First-principles data

AgAuIn8 (space group C222) | MACE-MPA-0 (machine-learned potential) | K0 40 GPa
NbTe4W (space group P-6m2), ε_[11-20] = -2%, uniaxial | rev-vdW-DF2 | calculated electronic band gap 0.0 eV
K2S6TaV (space group P4/mmm) | DFT (PBE) (remark: doubtful: it includes the strain energy of another functional's geometry) | heat of formation -0.8 eV/atom
CdSe2Si (space group P-6m2), ε_[0001] = -3%, uniaxial | rev-vdW-DF2 | average strain perpendicular to the loading direction 1.168 %
C7Ge (space group P-43m) | DFT (PBE) | heat of formation 0.7 eV/atom
PdTe2 (space group P-3m1) | optB88-vdW | average DOS within approximately ±0.2 eV of the Fermi level 0.505 states/eV per atom | mean Fermi speed 6.598 10⁵ m/s
SrZrPt4 (space group F-43m) | DFT (PBE) (remark: doubtful: it includes the strain energy of another functional's geometry) | heat of formation -0.7 eV/atom
C6PbSi5 (space group P3m1) | GFN1-xTB (tight binding) | directionally averaged hole effective mass (harmonic mean) 1.546 mₑ
alpha-N4Si3 (space group P31c) | DFT-LDA | calculated electronic band gap 4.4 eV; vs measured: optical gap 5.6 eV (powder, diffuse reflectance edge)
Na3YCl6 (space group Fm-3m) | DFT (PBEsol) | volume per atom 29 Å^3/atom; vs measured: Na3YCl6 (P21/c): volume 25.23 Å³/atom (293 K, diffraction)
LaRuSi3 (space group I4mm) | RPBE | average DOS within approximately ±0.2 eV of the Fermi level 0.389 states/eV per atom
alpha-quartz GeO2 (space group P3221), ε_[1-100] = +1.5%, uniaxial | DFT (PBEsol) | lowest Γ-point phonon frequency excluding acoustic modes (imaginary reported as negative) 111.3 cm⁻¹ | ε∞ (isotropic average) 3.162 | direction-averaged n(0) 1.778; vs measured: unstrained GeO2 (P42/mnm): electronic permittivity 4.4 (along c); unstrained GeO2 (quartz, P3121): refractive index 1.735
CaHfO3 (space group Pm-3m), lattice fixed to that of CaTiO3 | GW (G0W0@PBE) | calculated direct band gap 5.862 eV
thenardite (Na2SO4) (space group Fddd), +3% biaxial strain in the (001) plane | WC (remark: doubtful) | directionally averaged hole effective mass (harmonic mean) 5.744 mₑ
monoclinic BaBiO3 (space group C2/m), -2.4% isotropic strain within the (010) plane | r2SCAN meta-GGA | lattice parameter a 10.39 Å | unit-cell parameter b 6.278 Å | c-axis lattice parameter 6.065 Å | calculated density 8.111 g/cm^3 | mean nearest-neighbor separation 2.229 Å | min. O–1NN distance 2.093 Å; vs measured: BaBiO3 (monoclinic distorted perovskite, C2/m): a = 6.182, b = 6.136, c = 8.663 Å (ceramic, 300 K, X-ray powder diffraction, on the paper's own axes); unstrained BaBiO3 (orthorhombic): density 7.88 g/cm³
Ca2FeO3Cl, sheet, -2% biaxial strain in its plane | PW91 | average DOS within approximately ±0.2 eV of the Fermi level 0.376 states/eV per atom | spin polarization near EF -74.91 % | maximum local spin moment 3.457 μB
O6SSn3 (space group P21/m) | rev-vdW-DF2 | volume per atom 16 Å^3/atom
Ge2In2STe4 (space group Cm), at 4 GPa | r2SCAN meta-GGA | average DOS within approximately ±0.2 eV of the Fermi level 0.261 states/eV per atom
CoLaO2S (space group Pmm2) | DFT (PBE) | lattice parameter a 3.443 Å | unit-cell parameter b 3.700 Å | c-axis lattice parameter 5.954 Å | calculated density 5.733 g/cm^3 | mean nearest-neighbor separation 2.093 Å
ZnAl6SiN8 (space group Pm), -0.75% biaxial strain in the (010) plane | DFT (PBE) | lowest Γ-point phonon frequency excluding acoustic modes (imaginary reported as negative) 166.5 cm⁻¹ | ε∞ (isotropic average) 4.724
Cs2SnPbCl6 (space group P4/mmm), -1% biaxial strain in the (001) plane | DFT (PBEsol) | volume per atom 34 Å^3/atom
N2NbTi (space group P4/mmm), biaxially strained by -2.4% in the (001) plane, cell otherwise fixed | DFT (PBE) | average DOS within approximately ±0.2 eV of the Fermi level 0.432 states/eV per atom | mean Fermi speed 8.093 10⁵ m/s
Ge2Hf3 (space group P4/mbm), ε_[110] = +3.6%, uniaxial | r2SCAN meta-GGA | lattice parameter a 7.219 Å | c-axis lattice parameter 3.656 Å | calculated density 11.88 g/cm^3 | mean nearest-neighbor separation 2.726 Å | min. Hf–1NN distance 2.711 Å | d_max from Hf to its first coordination shell 2.864 Å; vs measured: unstrained Ge2Hf3 (U3Si2 type, P4/mbm): a = 7.06, c = 3.72 Å
Bi2O2Se (space group I4/mmm) | HSEsol | calculated direct band gap 2.006 eV
As2BiPZn3 (space group P-6m2) | MACE-MPA-0 (machine-learned potential) | lowest Γ-point phonon frequency excluding acoustic modes (imaginary reported as negative) -44.92 cm⁻¹
trirutile-type Al2O6Te | DFT (PBE) | electron effective mass 0.38 mₑ
GeSb2Te4, nanosheet | PBE+D2 (remark: doubtful) | E_vac − E_VBM 5.1 eV
MnZnPd2 (space group Pmmm), on the lattice of MnCoPd2 | DFT (PBEsol) | average DOS within approximately ±0.2 eV of the Fermi level 0.329 states/eV per atom | mean Fermi speed 6.886 10⁵ m/s | spin polarization near EF -14.06 % | maximum local spin moment 3.826 μB
tetragonal rutile O2Sn, ε_[100] = +0.75%, uniaxial | PW91 | lowest Γ-point phonon frequency excluding acoustic modes (imaginary reported as negative) 110.3 cm⁻¹
ordered Ta0.75Nb0.25Ni2 (space group P3m1) | r2SCAN meta-GGA | average DOS within approximately ±0.4 eV of the Fermi level 1.230 states/eV per atom
ordered Hg0.5Zn0.5S (space group P63mc), P = 4.5 GPa | DFT (PBE) | electron effective mass 0.08 mₑ
BrCo2P (space group P-6m2), -1.5% isotropic strain within the (0001) plane | DFT (PBE) | mean Fermi speed 2.136 10⁵ m/s | elastic strain energy 4.689 meV/atom | average in-plane stress (tensile positive) -3.497 GPa